crystal; space group; system; method; remark; result; lab value
Ti₆PtIn; No. 200; at 1.5 GPa; SCAN+rVV10; -; volume per atom 16.3 Å³ per atom; -
strontium hexaboride; No. 221; -; HSE06; doubtful; calculated direct band gap 0.479 eV; band gap = 1.15 eV (cubic hexaboride, single crystal, ARPES)
Co5Al; Amm2; no spin; PBEsol; -; volume per atom 10.4 Å³ per atom; -
Ti₅Mo₄; No. 164; -2.4% biaxial strain in the (10-10) plane; r2SCAN+SOC; -; calculated band gap Eg 0.00 eV; -
HfNbW₂Si₂; No. 38; -; HSE06; -; average DOS within approximately ±0.2 eV of the Fermi level 0.334 states/eV per atom; -
L12 CoPt₃; -; -0.75% uniaxial strain along [110]; BEEF-vdW; doubtful; "average DOS within approximately ±0.2 eV of the Fermi level 1.390 states/eV per atom; average Fermi velocity 3.084 10⁵ m/s; DOS spin polarization near EF -40.13 %; strain-induced change in total energy 0.661 meV/atom"; -
Co₅Hg; No. 65; -; MACE-MPA-0 (machine-learned potential); -; bulk modulus 167 GPa; -
Pt₃Ni₂CuAl₆; No. 65; -2.25% biaxial strain in the (001) plane; PET-OMat-S (machine-learned potential); -; "strain-induced change in total energy 2.645 meV/atom; average in-plane stress (σxx + σyy)/2 (tensile > 0) -1.402 GPa"; -